Computed values

crystal  space group  system  functional  remark  result  measured
hexagonal KSnSb  P6₃mc  -  HSE06+D3  -  calculated band gap 0.82 eV  band gap = 0.54 eV (powder, diffuse reflectance)
orthorhombic BiAlO₃  Pcca  -  r2SCAN  -  density 7.07 g/cm³; energy above competing phases 46 meV/atom; cohesive energy 5.15 eV/atom  BiAlO3 (perovskite, R3c): density = 8.201 g/cm³ (from unit-cell volume)
ScWO4  Cmmm  -  r2SCAN+U  -  bulk modulus 218 GPa  -
monoclinic BiMg₄Al₃Cr₄S₁₆  P2/m  -  r2SCAN  -  calculated band gap 0.99 eV  -
NbAu3  Pmmn  -  r2SCAN  -  net magnetic moment 0.00 μB/atom  -
Ce2Mg2Zn15  R-3m  (0001) surface  r2SCAN  on the CeZn3 side of (0001), next to Ce and Zn  barrier to splitting adsorbed N2 in r2SCAN 0.96 eV; barrier to splitting gaseous N2 in r2SCAN 0.37 eV; energy of N2's fragments side by side in r2SCAN -0.75 eV; transition-state energy for splitting N2 in r2SCAN 0.367 eV  -
CaMn4O8  P-1  -  r2SCAN  -  shear modulus 49 GPa; Young's modulus 127 GPa  -
hexagonal Zr₃GeN₂  P6₃/mmc  Siᵢ  r2SCAN  -  volume that one added Si atom takes up 13.4 Å³; change of the cell's net moment with one Si atom added 0.00 μB  -
Ni2In-type Zr₂Al  -  -  r2SCAN  -  net magnetic moment 0.00 μB/atom  -
orthorhombic Sr₂WO₅  Pnma  -  r2SCAN  -  depth of the self-trapped hole's level 2.45 eV; hole self-trapping energy 1.02 eV  -
monoclinic Zn₁₆Si₇CO₃₂  Cm  -  r2SCANh  -  density 4.33 g/cm³; energy above competing phases 34 meV/atom  -
CaPd4Si2  P42/mnm  (211) surface  RPBE  -  adsorption energy of N by RPBE 0.36 eV  -